Relaxed structures from a DFT study of In2O3 (Ia-3) with Mn on 3.12% of the In sites (9.5×10²⁰ cm⁻³); periodic array of neutral dopants, site beside 6 O, at the undoped r2SCAN lattice

They can include metastable forms, forms that only their symmetry keeps from distorting, and reference structures, such as a clean host or a free molecule. Many lattices were held, and may come from another functional.

A doped cell (31 In, 1 Mn and 48 O atoms, net moment 3.9 μB), relaxed in r2SCAN on the undoped crystal's lattice:
80
Lattice="10.1568 0 0 0 10.1568 0 0 0 10.1568" pbc="T T T"
Mn 0 0 0
In 5.078 0 0
In 7.647 2.164 0.02
In 2.525 2.867 0.009
In 0 5.078 0
In 5.078 5.078 0
O 8.81 8.861 0.88
O 3.674 1.348 0.965
O 6.514 3.73 0.97
O 1.424 6.444 0.963
O 9.277 1.347 1.296
O 0.965 3.674 1.348
O 6.051 6.512 1.336
O 4.082 8.738 1.341
O 1.296 9.277 1.347
O 6.444 0.963 1.424
O 3.733 4.109 1.423
O 8.816 6.075 1.419
In 5.087 2.542 2.197
In 0.02 7.647 2.164
In 2.867 0.009 2.525
In 2.197 5.087 2.542
In 7.279 5.085 2.535
In 7.993 10.137 2.509
In 0.009 2.525 2.867
In 5.071 7.622 2.878
O 8.821 4.106 3.645
O 6.427 9.186 3.643
O 1.348 0.965 3.674
O 4.109 1.423 3.733
O 6.052 3.658 3.737
O 3.737 6.052 3.658
O 0.97 6.514 3.73
O 9.194 8.732 3.712
O 8.738 1.341 4.082
O 1.423 3.733 4.109
O 6.499 6.42 4.105
O 3.645 8.821 4.106
In 0 0 5.078
In 5.078 0 5.078
In 2.542 2.197 5.087
In 7.622 2.878 5.071
In 0 5.078 5.078
In 5.078 5.078 5.078
In 2.535 7.279 5.085
In 7.614 7.96 5.069
O 8.733 6.423 6.047
O 6.512 1.336 6.051
O 3.658 3.737 6.052
O 1.419 8.816 6.075
O 0.963 1.424 6.444
O 9.186 3.643 6.427
O 4.105 6.499 6.42
O 6.047 8.733 6.423
O 3.73 0.97 6.514
O 6.42 4.105 6.499
O 1.336 6.051 6.512
O 8.808 9.192 6.483
In 5.085 2.535 7.279
In 10.147 7.632 7.289
In 2.164 0.02 7.647
In 2.878 5.071 7.622
In 7.96 5.069 7.614
In 7.289 10.147 7.632
In 10.137 2.509 7.993
In 5.069 7.614 7.96
O 1.341 4.082 8.738
O 6.423 6.047 8.733
O 3.712 9.194 8.732
O 8.861 0.88 8.81
O 6.075 1.419 8.816
O 4.106 3.645 8.821
O 9.192 6.483 8.808
O 0.88 8.81 8.861
O 8.732 3.712 9.194
O 3.643 6.427 9.186
O 6.483 8.808 9.192
O 1.347 1.296 9.277
In 7.632 7.289 10.147
In 2.509 7.993 10.137

A doped cell (31 In, 1 Mn and 48 O atoms, net moment 4 μB), relaxed in r2SCAN on the undoped crystal's lattice:
80
Lattice="10.1568 0 0 0 10.1568 0 0 0 10.1568" pbc="T T T"
In 7.622 2.185 0.012
In 2.537 2.872 0.007
In 5.074 10.142 0
O 1.414 6.405 0.938
O 8.73 8.791 0.943
O 3.658 1.336 0.975
O 6.499 3.725 0.998
O 6.058 6.495 1.301
O 4.106 8.724 1.336
O 6.418 0.96 1.424
O 9.195 1.402 1.362
O 0.973 3.647 1.354
O 3.739 4.106 1.426
O 8.821 6.038 1.406
O 1.347 9.18 1.414
In 5.081 2.54 2.213
In 0.001 7.615 2.182
In 2.877 0 2.539
In 7.966 0 2.539
In 2.192 5.078 2.539
In 7.282 5.078 2.539
In 0.001 2.542 2.896
In 5.081 7.617 2.865
O 1.347 0.977 3.664
O 4.106 1.432 3.743
O 8.82 4.119 3.673
O 3.739 6.051 3.652
O 0.973 6.51 3.724
O 9.195 8.756 3.716
O 6.418 9.196 3.654
O 6.057 3.662 3.777
O 8.729 1.366 4.135
O 1.413 3.752 4.14
O 6.499 6.432 4.08
O 3.658 8.821 4.104
In 5.074 0.014 5.078
In 10.153 0.013 5.083
In 2.539 2.212 5.091
In 7.638 2.922 5.117
In 5.101 5.104 5.087
In 10.136 5.112 5.1
In 2.537 7.285 5.072
In 7.622 7.972 5.066
O 8.726 6.454 6.01
O 1.413 8.826 6.047
O 6.493 1.385 6.06
O 3.706 3.742 6.052
O 0.937 1.468 6.425
O 4.116 6.509 6.414
O 6.042 8.755 6.412
O 3.721 0.978 6.508
O 9.102 3.802 6.532
O 1.361 6.056 6.5
O 8.808 9.207 6.496
O 6.492 4.194 6.587
In 5.091 2.544 7.29
In 10.12 7.59 7.257
In 2.173 0 7.618
In 7.271 0 7.618
In 2.893 5.078 7.617
Mn 7.867 5.079 7.617
In 5.092 7.613 7.944
In 10.12 2.567 7.978
O 6.493 5.964 8.648
O 8.808 0.95 8.739
O 1.361 4.101 8.736
O 9.103 6.357 8.704
O 3.722 9.179 8.727
O 6.042 1.402 8.823
O 4.116 3.647 8.821
O 0.938 8.689 8.81
O 1.414 1.331 9.188
O 8.726 3.704 9.225
O 3.706 6.414 9.183
O 6.493 8.771 9.175
In 10.136 5.045 10.135
In 5.101 5.053 10.148
In 7.639 7.235 10.118
In 2.54 7.945 10.143
In 10.153 10.145 10.152

A doped cell at another concentration (In15MnO24, net moment 4 μB), relaxed in r2SCAN on the undoped crystal's lattice:
{"group": "P-1", "cell": {"a": 8.796, "b": 8.796, "c": 8.796, "alpha": 109.47, "beta": 109.47, "gamma": 109.47}, "sites": [["In", "1e", 0.5, 0.5, 0], ["In", "1f", 0.5, 0, 0.5], ["In", "1g", 0, 0.5, 0.5], ["In", "2i", 0.0337, 0.7837, 0.2439], ["In", "2i", 0.2181, 0.7565, 0.9665], ["In", "2i", 0.2479, 0.529, 0.2817], ["In", "2i", 0.2487, 0.0351, 0.7869], ["In", "2i", 0.2821, 0.2476, 0.529], ["In", "2i", 0.4661, 0.7166, 0.7504], ["Mn", "1a", 0, 0, 0], ["O", "2i", 0.0083, 0.467, 0.7416], ["O", "2i", 0.0396, 0.0452, 0.2521], ["O", "2i", 0.0445, 0.253, 0.0419], ["O", "2i", 0.223, 0.2685, 0.7622], ["O", "2i", 0.2271, 0.4546, 0.4937], ["O", "2i", 0.2333, 0.7719, 0.7238], ["O", "2i", 0.2593, 0.9923, 0.5334], ["O", "2i", 0.2692, 0.7629, 0.2246], ["O", "2i", 0.2774, 0.039, 0.046], ["O", "2i", 0.4565, 0.4943, 0.2283], ["O", "2i", 0.4617, 0.7333, 0.008], ["O", "2i", 0.496, 0.2288, 0.4583]]}

A doped cell at another concentration (In15MnO24, net moment 3.9 μB), relaxed in r2SCAN on the undoped crystal's lattice:
{"group": "R-3", "cell": {"a": 14.364, "c": 8.796}, "sites": [["In", "9e", 0, 0.5, 0], ["In", "18f", 0.0131, 0.7761, 0.0208], ["In", "18f", 0.0714, 0.1767, 0.6464], ["Mn", "3a", 0, 0, 0], ["O", "18f", 0.0014, 0.2721, 0.7377], ["O", "18f", 0.0104, 0.4821, 0.7532], ["O", "18f", 0.0634, 0.1651, 0.3931], ["O", "18f", 0.07, 0.9253, 0.8847]]}

A doped cell at another concentration (15 In, 1 Mn and 24 O atoms, net moment 4 μB), relaxed in r2SCAN on the undoped crystal's lattice:
40
Lattice="-5.0784 5.0784 5.0784 5.0784 -5.0784 5.0784 5.0784 5.0784 -5.0784" pbc="T T T"
In 2.899 5.081 -2.535
O 4.125 3.672 -1.353
O 6.048 1.412 -1.341
O 1.411 1.346 -0.994
O 3.704 6.441 -0.944
In 0.02 0.016 0.008
In 5.054 0.022 0.025
In 7.621 2.198 0.009
In 2.542 2.885 -0.001
O 3.652 1.371 0.943
O 1.405 6.452 0.956
O 0.969 3.671 1.35
O 4.026 -1.286 1.45
O 6.439 0.97 1.426
O -0.953 1.412 1.36
O 3.735 4.128 1.425
O -1.35 6.049 1.417
O 1.422 -0.887 1.506
In 5.047 2.515 2.199
In 0.017 7.623 2.203
Mn 2.789 0.002 2.543
In 2.191 5.081 2.543
In 5.047 -2.51 2.887
In 0.017 2.539 2.884
O 1.421 0.893 3.581
O 4.024 1.291 3.636
O 6.439 -0.965 3.661
O -1.35 4.113 3.67
O 3.734 6.035 3.661
O 6.029 3.621 3.776
O 3.652 -1.366 4.143
O 1.406 3.709 4.13
In 0.021 -0.011 5.077
In 5.053 -0.018 5.061
In 2.56 2.175 5.058
In -2.517 2.908 5.108
O 3.704 3.721 6.03
O 1.412 -1.341 6.08
O 0.95 1.462 6.389
In 2.183 0.002 7.622
